DFT results

crystal	space group	system	observed	method	result
Cu3AgI4	P-43m, #215	-	-	GFN1-xTB (tight binding)	enthalpy of mixing ΔH_mix from the F-43m end members CuI and AgI -3.990 meV/atom
ordered Mg0.4Cd0.6Te	Cm, #8	neutral Mg(i) center, 30-atom cell	Mg0.4Cd0.6Te (alloy, F-43m): band gap 2.35 eV (film, 5 K)	PBE	theoretical largest gap near EF 0.398 eV; theoretical E_gap (HOMO-LUMO) 0.398 eV